* TiCr5In2 (space group #115): DFT (r2SCAN) E_f 0.48 eV per atom
* CuMgAlSe3 (space group Cm): RPA@r2SCAN E_f -1.04 eV per atom
* WO3 (space group #113), -2.4% uniaxial strain along [001], other dimensions held: LAK (remark: doubtful) me* 0.42 m0 [experiment: unstrained WO3 (P21/c): electron mass 0.9 m_e (298 K, approximate value)]
* Pt (space group R-3m): DFT (r2SCAN) density of electronic states g(E) within roughly 0.2 eV on either side of the Fermi level 1.713 states/eV per atom, mean magnitude of the group velocity on the Fermi surface 3.784 10⁵ m/s
* InSH (space group #6), -2% uniaxial strain along [001]: HSE06+D3 distance from sulfur to the furthest atom in its first coordination sphere 2.515 Å, ⟨ε⊥⟩ 0.470 %
* C6H8N2Se2 (space group P21/c): HISS (remark: doubtful: the k-mesh, or the interpolation on it, may be too coarse) me* 0.46 m0
* Na3CrH6 (space group #12), -1.5% biaxial strain in the (001) plane, other dimensions held: DFT-PBEsol largest atomic spin magnetic moment 2.635 Bohr magnetons, median optical transition energy 6.063 eV, strain energy 1.799 meV atom⁻¹, average of the two in-plane principal stresses (tension taken as positive) -1.288 GPa
* Ag5Cu3 (space group P2/m): EAM (force field) (remark: without LO-TO splitting) top zone-centre optical mode 233 cm⁻¹
* HoBi2O4Cl (space group #123): DFT (r2SCAN) largest atomic spin magnetic moment 3.890 Bohr magnetons
* C4H7I2NTe2 (space group #9), +3.6% uniaxial strain along [001]: SevenNet-l3i5 (machine-learned potential) average volume per atom 20.2 Å³ per atom
* cubic NaNbO3: WC average volume per atom 12.3 Å³ per atom [experiment: volume 12.24 Å³/atom (diffraction)]
* Mn2Rh5Cu (space group #139), at 12 GPa: DFT (r2SCAN) (remark: not the ground state) density of electronic states g(E) within roughly 0.4 eV on either side of the Fermi level 1.040 states/eV per atom, degree of spin polarisation around EF -0.73 %, largest atomic spin magnetic moment 3.500 Bohr magnetons
* Hg4P2BrCl (space group #82): MACE-MPA-0 (machine-learned potential) E_f -0.24 eV per atom
* C12H8AuN5O3 (space group #5), +1.5% biaxial strain in the (001) plane, other dimensions held: r2SCANh theoretical energy gap 2.26 eV
* C16H4Cl4N4 (space group #2), +1% biaxial strain in the (010) plane: PET-OMAD-S+D3(BJ) (machine-learned potential) (remark: doubtful: it relaxed to a cell whose proportions differ from the given one's by over 8%) average volume per atom 12.3 Å³ per atom [experiment: unstrained C16H4Cl4N4 (P-1): volume 12.89 Å³/atom (296 K, diffraction)]
* MgLuPd4In2 (space group R-3m): DFT-PBEsol density 10.28 g cm⁻³, mean distance to the closest neighbouring atom 2.759 Å, lattice parameter a 4.616 Å, length of lattice vector c 22.44 Å, average Lu-site bond length (14 nearest neighbors) 3.026 Å
* Y3Ni2Ag3 (space group #189): MACE-MPA-0 (machine-learned potential) average volume per atom 20.8 Å³ per atom
* In4Al3P6Sb (space group #160): PET-OMat-S (machine-learned potential) G_Hill 32.69 GPa, E_VRH 83.31 GPa, elastic stiffness constant C11 109.4 GPa, elastic stiffness constant C12 39.32 GPa, elastic stiffness constant C13 33.07 GPa, elastic stiffness constant C33 124.4 GPa
* HfMo2S8 (space group #164): sX-LDA theoretical energy gap 0.88 eV
* HgS (space group #160): HISS theoretical Eg^dir 0.874 eV, directional harmonic mean hole mass ⟨1/mh*⟩⁻¹ 0.209 m0 [experiment: HgS (cinnabar (alpha), P3121): band gap 2.1 eV (direct)]
* Ru3CoAl4 (space group I4/mmm), +1% biaxial strain in the (110) plane: DFT (r2SCAN) lattice parameter a 4.168 Å, length of lattice vector c 11.95 Å, density 7.521 g cm⁻³, mean distance to the closest neighbouring atom 2.554 Å, distance from aluminum to the closest atom in its first coordination shell 2.547 Å, distance from aluminum to the furthest atom in its first coordination sphere 3.047 Å
* InAl3N3Sb (space group #8): r2SCAN+SOC theoretical energy gap 0.00 eV
* Ti5In2 (space group #12): DFT (LDA) (remark: doubtful: it includes the strain energy of another functional's geometry) E_f -0.15 eV per atom
* C6H9N3S2 (space group P21), +1.5% biaxial strain in the (001) plane: rVV10 (remark: doubtful) directional harmonic mean hole mass ⟨1/mh*⟩⁻¹ 4.475 m0